Simulation summary

Q: What does HSE06 give for anatase-type SnO2 (I41/amd)?
A: The calculated band gap Eg is 3.22 eV.
Experimentally, SnO2 (rutile, P42/mnm) has a band gap of 3.8 eV (powder, UV-vis-NIR diffuse reflectance).

Q: What does r²SCAN give for ordered GeS0.5Te0.25Se0.25 (#6) (SL with (m, n) = (2, 2))?
A: The calculated band gap Eg is 0.86 eV.

Task: estimate the MS2 result for Al3P2As (#8).
Answer: calculated band gap Eg 2.14 eV

Task: estimate the PW91 result for ordered Mg0.25Cd0.25Zn0.5O (#115) (SL with (m, n) = (1, 1)).
Answer: calculated band gap Eg 0.82 eV

Q: What does HSE06@PBE give for CsSnICl2 (#123)?
A: The calculated band gap Eg is 0.88 eV.

Task: estimate the PBEsol result for Mo3Ir (#223).
Answer: calculated band gap Eg 0.00 eV
As measured, Mo3Ir (Pm-3n) has a band gap of 0 eV (a metal, no gap).

Q: What does HSE06@PBE give for a sheet of GaTe (two layers, turned 180°, Te over Ga)?
A: The calculated band gap Eg is 1.30 eV.

Task: estimate the PBEsol result for PdRh (#164) (SL with (m, n) = (3, 3)).
Answer: calculated band gap Eg 0.00 eV

Q: What does revPBE+D3 give for ordered In0.5Al0.25Ga0.25P0.25As0.75 (#156) (SL with (m, n) = (3, 3)) (remark: doubtful: so small a gap may close between the k-points)?
A: The calculated band gap Eg is 0.05 eV.

Q: What does PBEsol give for Cd3HgS2Te2 (P3m1)?
A: The calculated band gap Eg is 0.00 eV.

Q: What does HSE06@PBE give for ordered Rb0.25Na0.25Li0.5Se (#164) (SL with (m, n) = (2, 2))?
A: The calculated band gap Eg is 1.42 eV.

Q: What does PBEsol give for ordered Ga0.5Al0.5As (#26)?
A: The calculated band gap Eg is 0.97 eV.

Task: estimate the HSE06 result for a sheet of WSTe (bilayer, parallel stacking, S over W).
Answer: calculated band gap Eg 0.58 eV

Q: What does LDA give for ordered NaSbS1.5Te0.5 (#8)?
A: The calculated band gap Eg is 0.61 eV.

Task: estimate the HSE06@PBE result for ordered Rb0.5Li0.5Se (#194).
Answer: calculated band gap Eg 1.78 eV

Q: What does PBEsol give for HfZrCN (#156)?
A: The calculated band gap Eg is 0.00 eV.

Task: estimate the PBEsol result for LiTaO3 (R-3c).
Answer: calculated band gap Eg 3.28 eV
Measurements on LiTaO3 (R3c) find a band gap of 4.7 eV.

Task: estimate the HSE06@PBE result for WMoS4 (P-6m2).
Answer: calculated band gap Eg 1.29 eV
When WMoS4 (alloy, P63/mmc) is measured, the band gap is 1.4 eV (photoluminescence at ambient conditions).

Q: What does SCAN give for W2S3Se (P3m1)?
A: The calculated band gap Eg is 0.96 eV.

Q: What does revPBE give for anti-K2NiF4-type Ca4As2O?
A: The calculated band gap Eg is 1.21 eV.

Q: What does r²SCAN give for Si3Ge3Sn2 (Pm) (1 + 1 superlattice)?
A: The calculated band gap Eg is 0.00 eV.

Q: What does PBE0 give for In2Al2As2BiSb (Pmm2) (1 + 1 superlattice) (remark: doubtful: the step to a band edge, which was taken from another method's bands, may not hold here)?
A: The calculated band gap Eg is 0.00 eV.

Task: estimate the PBE result for ordered NiSi0.25Ge0.75 (#6).
Answer: calculated band gap Eg 0.00 eV

Q: What does HSE06 give for cubic SrTiO3?
A: The calculated band gap Eg is 3.32 eV.
Measurements on SrTiO3 (Pm-3m) find a band gap of 3.2 eV (cubic perovskite).